At the PBE level, Ti3Se2O4 (C2) shows an atomic volume of 25.3 A^3/atom. According to PBEsol, Y₂Sc₃N₅ (C2/m) (ε_biax = +1.5% in the (001) plane, all other strains zero) has an average nearest-neighbour interatomic distance of 2.267 angstrom, a shortest center-to-vertex distance in the Y coordination polyhedron of 2.322 angstrom and a longest Y bond length in the first coordination shell of 2.417 angstrom. At the PBEsol level, NbSiC₂ (P3m1) shows a D_calc of 4.975 g/cm^3, an average nearest-neighbour interatomic distance of 1.962 angstrom, an a-axis lattice constant of 3.199 angstrom and an average of the 4 shortest interatomic distances from the Nb site of 2.058 angstrom. According to PBEsol, WSnO4 (Pnna) (+1.2% biaxial strain in the (010) plane) has an atomic volume of 13.8 A^3/atom. When unstrained WSnO4 (Pnna) is measured, the volume is 13.65 Å³/atom (diffraction). At the PBEsol level, Sn₂Ge₃Se₅ (C2/m) ((001)-plane biaxial strain: -1%) shows a longest Sn bond length in the first coordination shell of 2.952 angstrom and a relative change in the (001) interplanar spacing of 0.664 %. At the SevenNet-l3i5 (machine-learned potential) level, ThTc₂Si₂ (I4/mmm) (ε_biax = +1.6% in the (001) plane, all other strains zero) (remark: without LO-TO splitting) shows a highest phonon wavenumber at q = 0 (without LO–TO splitting) of 326 1/cm. At the PBEsol+SOC level, Bi₂PbHfO₆ (R3̄) (external pressure of 3 GPa) (remark: doubtful) shows an orientationally averaged effective hole mass (harmonic average) of 1.579 m0. At the HSE06@PBE level, Zn₂HfGeO₆ (R3) (external pressure of 4 GPa) shows a computed lowest direct band-gap energy E_dir of 5.151 eV. According to PBE, KCuH2Te2 (Pm) has an E_form of -0.17 eV per atom. At the PBE level, tausonite (SrTiO₃) (ε_biax = +2% in the (110) plane, all other strains zero) shows a computed VBM–CBM gap of 1.67 eV. Measurements on unstrained SrTiO3 (Pm-3m) find a band gap of 3.2 eV (298 K). According to PET-MAD-S 1.6 (machine-learned potential), CSi₅ (P3m1) has an elastic stiffness c44 of 60.76 GPa. At the MACE-MPA-0 (machine-learned potential) level, HfZrGe2O8 (I-4) shows a G_VRH of 90.43 GPa, a polycrystalline Young's modulus (Hill) of 237.3 GPa, an elastic stiffness c11 of 388.7 GPa, an elastic stiffness c12 of 148.2 GPa, an elastic stiffness c13 of 135.1 GPa and an elastic stiffness c33 of 297.1 GPa. According to PET-MAD-S 1.6 (machine-learned potential), SnAg₂Cu (Fm3̄m) (external pressure of 12 GPa) has an atomic volume of 15.7 A^3/atom. According to HSE06@PBE, InGa₂AlAs₄ (P4̄m2) has a computed lowest direct band-gap energy E_dir of 1.168 eV. At the PBEsol level, Ca2FeNbO6 (P4/mmm) shows a magnetic moment of 0.25 Bohr magnetons per atom. At the PBEsol level, 2H-SiGe ((101̄0)-plane biaxial strain: +0.8%) shows a total energy per atom referenced to zero strain of 1.600 meV per atom and an average in-plane stress (tensile positive) of 1.484 GPa. According to PBE, AlN has an elastic stiffness c33 of 353.9 GPa, an elastic stiffness c44 of 111.0 GPa, a Poisson's ratio (Hill) of 0.242, a Vickers hardness (empirical model) of 18.18 GPa, a polycrystalline P-wave velocity of 10.53 km s⁻¹ and a transverse sound velocity v_t of the polycrystalline aggregate of 6.143 km s⁻¹. Experiment gives AlN (P63mc) a C33 of 390 GPa (wurtzite, 300 K), a C44 of 125 GPa, a Poisson's ratio of 0.245 (ceramic, hot pressed, nearly 100% dense), a Vickers hardness of 12 GPa (ceramic, hot-pressed), a longitudinal speed of sound of 10.7 km/s (ceramic, density 3.23 g/cm3) and a transverse speed of sound of 6360 m/s. At the LDA level, In₂GaSb₃ (P3m1) shows an E_form of -0.11 eV per atom. According to PBE, cubic Mg₂Sn has an atomic volume of 26.3 A^3/atom. In the lab, it shows a volume of 25.80 Å³/atom (diffraction). At the MS2 level, L10 PtZn (P4/mmm) ((001)-plane biaxial strain: -3.6%) shows a D(E) averaged from about 0.2 eV below to about 0.2 eV above E_F of 0.255 states/eV per atom and a Fermi-surface average of v_F of 11.10 10⁵ m/s. At the rev-vdW-DF2 level, Sn₄AsF₄Cl (Cm) shows a shortest center-to-vertex distance in the Sn coordination polyhedron of 2.137 angstrom and a longest Sn bond length in the first coordination shell of 2.937 angstrom. According to LDA, InGa₂AlO₆ (R3) has an atomic volume of 9.9 A^3/atom. At the PBEsol level, a 2D sheet of GeSe (uniaxial strain of +2.25% parallel to the shortest primitive vector) shows an ionization potential (IP) of 4.47 eV. At the PBE level, Ba₂ZrHfO₆ (P4/mmm) (keeping the Pb₂ZrHfO₆ lattice) shows an average nearest-neighbour interatomic distance of 2.258 angstrom and an average of the 12 shortest interatomic distances from the Ba site of 2.953 angstrom. According to PBEsol, CsSnI2Br perovskite (P4/mmm) (-2% uniaxial strain along [100]) has an atomic volume of 43.1 A^3/atom. According to LDA, VO2 (I4/m) (at 15 GPa) has a computed VBM–CBM gap of 0.00 eV. As measured, VO2 (phase not stated) at ambient pressure has a band gap of 0.6 eV (approximate value). At the PET-OMat-S (machine-learned potential) level, Ta₂NbPO₁₀ (Pm) (remark: without LO-TO splitting) shows a highest phonon wavenumber at q = 0 (without LO–TO splitting) of 1239 1/cm. At the PET-OMAD-S (machine-learned potential) level, β-Si₃N₄ ((101̄0)-plane biaxial strain: -2.25%) shows a total energy per atom referenced to zero strain of 15.19 meV per atom and an average in-plane stress (tensile positive) of -10.59 GPa. According to PBEsol, LiAgTe (P4/nmm) has a D(E) averaged from about 0.4 eV below to about 0.4 eV above E_F of 0.169 states/eV per atom. According to CHGNet 0.3.0+D3(BJ) (machine-learned potential), Sc₃InN₄ (Pm3̄m) ((001)-plane biaxial strain: -0.8%) has an atomic volume of 11.3 A^3/atom. According to PET-OMat-S (machine-learned potential), TiWIr₃Ni₃ (Pmm2) has a G_VRH of 124.9 GPa, a polycrystalline Young's modulus (Hill) of 322.1 GPa, a Poisson's ratio (Hill) of 0.290, a polycrystalline P-wave velocity of 5.256 km s⁻¹, a transverse sound velocity v_t of the polycrystalline aggregate of 2.860 km s⁻¹ and a Debye temperature from elastic constants of 400.1 K. According to HSE06, Ba₂MnVO₆ (P4/mmm) has a computed VBM–CBM gap of 0.00 eV.